First-principles data

Sn2TlLiAs4 [#82] (pressure: 3 GPa) was studied in PBE+D3(BJ), where its computed electronic band gap equals 0.2 eV.

Experimentally, SiC (F-43m) has a band gap of 2.36 eV (3C, approximate). beta-SiC was studied in PBE0@PBE, where its computed electronic band gap equals 2.9 eV.

Ta3Zr2C5 [I4/mmm] was studied in optB88-vdW, where its computed electronic band gap equals 0.0 eV.

ordered Sn0.25Ge0.25Si0.5O2 [#6] was studied in PBE+D3(BJ), where its computed electronic band gap equals 1.9 eV.

WNbSi [#189] was studied in MS2, where its computed electronic band gap equals 0.0 eV.

Al5Nb [#182] (+1.6% strain applied along the [0001] axis) was studied in PBEsol, where its computed electronic band gap equals 0.0 eV.

Within LDA, WNbGe2Si2 [Amm2] is found to have a computed electronic band gap of 0.0 eV.

In experiments on unstrained In (I4/mmm), the band gap is 0 eV (a metal, no gap). Within PBE, bct In (+3.6% (001) biaxial strain, out-of-plane dimension fixed) is found to have a computed electronic band gap of 0.0 eV.